According to rev-vdW-DF2, LiSbTe2 in No. 164 has a theoretical widest band gap in the vicinity of the Fermi level of 0.373 eV and a theoretical energy separation between the highest filled and lowest empty states of 0.373 eV.
According to PW91, S_N (site 3 of 4) in Mg2GeSiN4 in No. 7 (1 in 16) has a theoretical widest band gap in the vicinity of the Fermi level of 2.405 eV and a theoretical energy separation between the highest filled and lowest empty states of 0.091 eV.
At the SCAN level, Zn_In in copper indium disulfide in No. 194 (1 in 8) shows a theoretical widest band gap in the vicinity of the Fermi level of 1.141 eV and a theoretical energy separation between the highest filled and lowest empty states of 0.000 eV. When undoped CuInS2 (I-42d) is measured, the band gap is 1.39 eV (powder, diffuse reflectance).
At the TPSS level, As_C (site 8 of 8) in TiSiC2 in No. 8 (1 in 24) shows a theoretical widest band gap in the vicinity of the Fermi level of 0.459 eV and a theoretical energy separation between the highest filled and lowest empty states of 0.000 eV.
At the r2SCAN level, Sb_Ti in anatase titanium(IV) oxide in No. 141 (10% Sb) shows a theoretical widest band gap in the vicinity of the Fermi level of 2.847 eV and a theoretical energy separation between the highest filled and lowest empty states of 0.000 eV. In experiments on undoped TiO2 (anatase, I41/amd), the band gap is 3.2 eV.
According to HSE06@PBE, neutral S_Sn in SnHfS4 in No. 164 (24-atom cell) has a theoretical widest band gap in the vicinity of the Fermi level of 1.797 eV and a theoretical energy separation between the highest filled and lowest empty states of 1.797 eV.
At the HSE06@PBE level, HInO2 in No. 31 shows a theoretical widest band gap in the vicinity of the Fermi level of 3.213 eV and a theoretical energy separation between the highest filled and lowest empty states of 3.213 eV. Experimentally, it has an optical gap of 3.7 eV (at an unstated temperature, by diffuse reflectance, on a powder).
According to HSE06, Mo4S2Se5Te in No. 156 has a theoretical widest band gap in the vicinity of the Fermi level of 0.634 eV and a theoretical energy separation between the highest filled and lowest empty states of 0.634 eV.
At the PBE level, zircon-type lanthanum(III) phosphate shows a theoretical widest band gap in the vicinity of the Fermi level of 4.710 eV and a theoretical energy separation between the highest filled and lowest empty states of 4.710 eV. In the lab, LaPO4 (P21/c) shows an optical gap of 8.0 eV (host exciton creation energy near 10 K).
At the PBEsol level, neutral Ti_Zr (4-fold site) in ordered Zr0.75Ti0.25O2 in No. 121 (24-atom cell) shows a theoretical widest band gap in the vicinity of the Fermi level of 3.090 eV and a theoretical energy separation between the highest filled and lowest empty states of 3.090 eV.
At the HSEsol level, YSi2TaO8 in No. 119 shows a theoretical widest band gap in the vicinity of the Fermi level of 5.085 eV and a theoretical energy separation between the highest filled and lowest empty states of 5.085 eV.
According to PBEsol, neutral V_Hg (site 2 of 3) in ordered Cd0.5Hg0.5S in No. 156 (36-atom cell) (remark: doubtful: the moment doesn't fit the electron count, so bands are partly filled on this k-mesh) has a theoretical widest band gap in the vicinity of the Fermi level of 0.265 eV and a theoretical energy separation between the highest filled and lowest empty states of 0.000 eV.
According to HSE06@PBE, silicon(IV) oxide in No. 5 has a theoretical widest band gap in the vicinity of the Fermi level of 7.463 eV and a theoretical energy separation between the highest filled and lowest empty states of 7.463 eV. Experiment gives SiO2 (amorphous, fused silica) a band gap of 9.0 eV (298 K).
At the r2SCAN level, I_Br in antimony selenide bromide in No. 62 (1 in 8) shows a theoretical widest band gap in the vicinity of the Fermi level of 1.556 eV and a theoretical energy separation between the highest filled and lowest empty states of 1.556 eV. Experimentally, undoped SbSeBr (Pnma) has a band gap of 1.92 eV (single crystal, photoconductivity spectrum).
At the B3LYP level, LuAgV4O12 in P-1 shows a theoretical widest band gap in the vicinity of the Fermi level of 2.995 eV and a theoretical energy separation between the highest filled and lowest empty states of 2.995 eV.
At the HSE06+D3(BJ) level, As_Se in CdMg2Se2S in No. 36 (25% As) shows a theoretical widest band gap in the vicinity of the Fermi level of 1.264 eV, a theoretical energy separation between the highest filled and lowest empty states of 1.129 eV, a total spin moment ms of the cell of 1 μB and a largest atomic spin magnetic moment of 0.337 μB.